Simulation summary

When Bi2O2Se (No. 139) is calculated with PBE0, the theoretical minimum vertical band gap is 2.909 eV.
We ran rev-vdW-DF2 on an atomically thin sheet of CuSnO2 (No. 99) (3 layers) (remark: doubtful) and found that its density of states N(E) averaged over approximately E_F ± 0.2 eV is 0.298 states/eV per atom.
We ran WC on the (11-20) face of LaAuGe (No. 186) (4.5 Å film) (remark: doubtful: it includes the strain energy of another functional's geometry) and found that its surface energy per unit area is 1.38 J m⁻².
When rock-salt LiCl (Fm-3m) is calculated with DFT-PBE, the E_f is -1.85 eV per atom. As measured, it has a formation enthalpy of -408.5 kJ/mol (compiled standard enthalpy).
We ran DFT-PBEsol on the (010) face of Na2MnCl4 (No. 55) (17.6 Å film) and found that its maximum local spin moment is 4.289 μ_B.
We ran DFT-PBE on HfNbZrTiO8 (No. 82) and found that its average volume per atom is 11.1 Å³/atom.
We ran DFT-PBEsol on the (010) face of InSc2N3 (No. 71) (9.1 Å film) and found that its electron affinity χ is 3.00 eV.
When an atomically thin sheet of Hf2Sn2Se5S3 is calculated with DFT-PBE, the E_f is -0.85 eV per atom.
We ran DFT-r2SCAN on Ba3ZrTiSnO9 (No. 38) (remark: doubtful: it includes the strain energy of another functional's geometry) and found that its ΔH_mix relative to Ba3Ti2SnO9 (Cmmm) and Ba3Zr2SnO9 (Cmmm) is 2.899 meV atom⁻¹.
We ran optB88-vdW on a neutral Pt vacancy in L11 PtCu (R-3m) (32-atom cell, Pt-rich) (remark: doubtful: it includes the strain energy of another functional's geometry) and found that its formation energy is 1.69 eV.
We ran PBE+D3(BJ) on SnGeS4 (No. 82) (remark: doubtful: it includes the strain energy of another functional's geometry) and found that its E_f is -0.42 eV per atom.
We ran DFT-PBE on MgZnO2 (Pmn21) and found that its lattice parameter a is 3.301 Å, its unit cell dimension b is 5.673 Å and its lattice parameter c is 5.244 Å.